First-principles data

Crystal  Space group  System  expt.  Theory  Remark  Result
Ni3In2Bi2  C2/m  +4.5% biaxial strain in the (100) plane  -  PBEsol  -  density of states within about 0.2 eV of the Fermi level 0.582 states/eV per atom; energy relative to the unstrained cell 25.38 meV/atom; mean in-plane stress, positive in tension 4.437 GPa
calcite-type GaBO3  R-3c  -1.5% uniaxial strain along [1-100]  -  GW (G0W0@PBE)  -  computed smallest direct gap 6.649 eV
orthorhombic ZnMn2O4  Imma  under biaxial strain of +0.5% in the (001) plane  -  MS2  -  largest spin moment on one atom 4.195 μB
w-BN  P63mc  -  BN (hexagonal, P63/mmc): band gap 6.4 eV (approximate)  HSE06  -  computed band gap 6.73 eV
monoclinic TiSi2O6  C2  +1% uniaxial strain parallel to [010]  -  r2SCAN  -  volume 14.5 Å³/atom
CdH2O2  -  freestanding sheet  -  HSE06  -  ionization energy 5.42 eV
Zn2As2O7  C2/m  -  -  HSE06  -  computed band gap 4.04 eV
cubic ordered Sn0.25Si0.75C  P-43m  -  -  GFN1-xTB (tight binding)  -  Poisson's ratio (Hill average) 0.248; Vickers hardness (empirical estimate) 17.54 GPa; longitudinal speed of sound in a polycrystal 8.818 km/s; transverse speed of sound in a polycrystal 5.107 km/s; elastic Debye temperature 743.4 K
rutile SnO2  -  (001) biaxial strain, ε∥ = +3%, ε⊥ = 0  unstrained SnO2 (rutile, P42/mnm): band gap 3.8 eV (powder, UV-vis-NIR diffuse reflectance)  PBE0  -  computed smallest direct gap 2.561 eV
SnSi2Ge3  I-4m2  -  -  SevenNet-l3i5 (machine-learned potential)  -  volume 24.2 Å³/atom
Al4PSb3  Pmm2  +2% biaxial strain in the (001) plane, other dimensions held  -  PBEsol  -  lowest optical phonon at the zone centre (negative if imaginary) 61.83 cm⁻¹
cubic BaSrZrSnO6  F-43m  -  -  LAK  -  volume 14.4 Å³/atom
monoclinic ordered Ge1.5Si1.5N4  C2  -2.4% uniaxial strain parallel to [001]  -  PBE  doubtful  hole mass (harmonic mean over directions) 1.349 m_e
CdZn2Te3  C2221  -  -  PET-OMAD-S+D3(BJ) (machine-learned potential)  without LO-TO splitting  highest zone-center phonon frequency 202 cm-1
rhombohedral CoCu2Al  R3m  -  -  PBEsol  -  density of states within about 0.2 eV of the Fermi level 0.692 states/eV per atom; mean Fermi velocity 3.162 10⁵ m/s; spin polarisation near the Fermi level -44.36 %; largest spin moment on one atom 0.965 μB; Drude plasma energy (mean over directions) 5.105 eV; Drude plasma energy (in the basal plane) 5.099 eV
monoclinic TiPdNi2Si4  Pm  under biaxial strain of -1% in the (001) plane  -  LDA  -  computed band gap 0.00 eV
3R-CaGe2  R-3m  -  -  LDA  -  density of states within about 0.2 eV of the Fermi level 0.177 states/eV per atom; mean Fermi velocity 4.632 10⁵ m/s
Ge4S2SeTe  Pmm2  -  -  PBE  -  hole mass (harmonic mean over directions) 0.116 m_e
orthorhombic Ga3PAs2  Pmm2  under biaxial strain of +3% in the (100) plane  -  GFN1-xTB (tight binding)  -  energy relative to the unstrained cell 15.37 meV/atom; mean in-plane stress, positive in tension 3.397 GPa
trigonal Mg2ZnO3  P-3m1  -0.8% uniaxial strain parallel to [1-100]  -  PBE  -  volume 9.7 Å³/atom
In4Te3  R-3m  -  In4Te3 (Pnnm): volume 31.62 Å³/atom (diffraction)  PBEsol  -  volume 29.5 Å³/atom
HgMg3S2Se2  P3m1  -  -  r2SCAN  -  computed smallest direct gap 1.540 eV
Bi2Sb4Te9  -  freestanding sheet, biaxial strain ε∥ = +2%  -  rSCAN  -  ionization energy 5.44 eV
tetragonal ordered CdS0.5Se0.5  P-4m2  -  -  PET-OMat-S (machine-learned potential)  -  volume 28.0 Å³/atom